First-principles data

- Lu2Co3Ga in P63/mmc, (11-22) surface: r2SCAN surface formation energy 1.8 J/m^2
- orthorhombic MoTe<sub>2</sub>O<sub>7</sub> in Pmn2<sub>1</sub>: r2SCAN r2SCAN electronic dielectric constant 4.48
- tetragonal Cu<sub>4</sub>Ru<sub>2</sub>Ba<sub>2</sub>P<sub>5</sub> in I4/mmm: r2SCAN rigidity modulus 44 GPa, elastic modulus (E) 113 GPa
- NdPbGe in Cmcm: r2SCAN ΔE<sub>f</sub> -0.6 eV/atom
- high-temperature YBO3 in C2/c: PBEsol ΔSCF, scaled to measurement estimated lowest 4f→5d absorption energy of Ce³⁺ 3.66 eV
- hexagonal Re<sub>5</sub>WSc<sub>3</sub> in P6<sub>3</sub>/mcm, (11-20) surface: r2SCAN surface formation energy 2.7 J/m^2
- B2AsP in Pmc21: r2SCAN calculated bandgap energy 1.0 eV
- orthorhombic AlZn<sub>2</sub>CuNb<sub>2</sub> in Cmcm: r2SCAN decomposition energy (negative if stable) 10 meV per atom, cohesive energy (E<sub>coh</sub>) 4.17 eV/atom, total DOS at the Fermi energy 0.43 per eV per atom
- rhombohedral PbZnB<sub>2</sub>O<sub>6</sub> in R-3, (10-14) surface: HSE06, as a correction to r2SCAN+rVV10 HSE06 ionisation potential (IP) 8.53 eV, HSE06 electron affinity of the most stable surface 5.52 eV
- Mg3NiNb2O9 in P321: r2SCAN (remark: the magnetic order is undecided) magnetic moment 0.1 μB per atom
- trigonal Cu<sub>6</sub>C<sub>5</sub>N in P3m1: r2SCAN+rVV10 crystal density 6.76 g cm⁻³, cohesive energy (E<sub>coh</sub>) 5.45 eV/atom, total DOS at the Fermi energy 0.241 per eV per atom
- hexagonal SnCuLa<sub>3</sub>Se<sub>7</sub> in P6<sub>3</sub>: r2SCAN+rVV10, without spin-orbit coupling, averaged at 300 K, over all directions direction-averaged hole mass 1.35 mₑ
- monoclinic CePbBa<sub>2</sub>O<sub>6</sub> in P2<sub>1</sub>/c, (100) surface: r2SCAN surface formation energy 1.0 J/m^2
- monoclinic Se<sub>2</sub>O<sub>5</sub> in P2<sub>1</sub>/c: r2SCAN+rVV10 crystal density 3.72 g cm⁻³, decomposition energy (negative if stable) 80 meV per atom, cohesive energy (E<sub>coh</sub>) 3.38 eV/atom
- Be4Sb5I in I-4: r2SCAN+rVV10 rigidity modulus 34 GPa, elastic modulus (E) 83 GPa
- rhombohedral ordered ZrSe<sub>0.5</sub>S<sub>1.5</sub> in R-3m: HSE06 calculated bandgap energy 0.9 eV
- Zr3O in P63/mcm: r2SCAN ΔE<sub>f</sub> -1.4 eV/atom
- cubic Zn<sub>4</sub>GeSiO<sub>8</sub> in F-43m: r2SCAN magnetic moment 0.0 μB per atom
- tetragonal Al<sub>8</sub>Co<sub>2</sub>ZrHfSb<sub>4</sub> in I4/mmm, face: (0 0 1): r2SCAN, with faces that a learned potential relaxed and DFT didn't 5 nm particle formation energy from slabs optimized with a machine learning potential rather than DFT 0.042 eV/atom
- ScNbFeAl3 in P-3m1, (10-11) surface: r2SCAN E<sub>vac</sub> − E<sub>F</sub> 4.0 eV
- tetragonal TaCsN<sub>2</sub> in I-42d: HSE06 calculated bandgap energy 3.2 eV; vs experimental value: TaCsN2 (Fd-3m): band gap 2.2 eV (powder, diffuse reflectance)
- monoclinic ZrMg<sub>3</sub>Ca<sub>6</sub>Li<sub>2</sub>S<sub>12</sub> in Cm: r2SCAN r2SCAN electronic dielectric constant 5.20
- Sr12Ga4Al10O32Te in I-4: r2SCAN volume per atom 16 Å³ per atom
- monoclinic MgAc<sub>2</sub>SiN<sub>4</sub> in P2<sub>1</sub>/m: r2SCAN+rVV10 bulk elastic modulus 138 GPa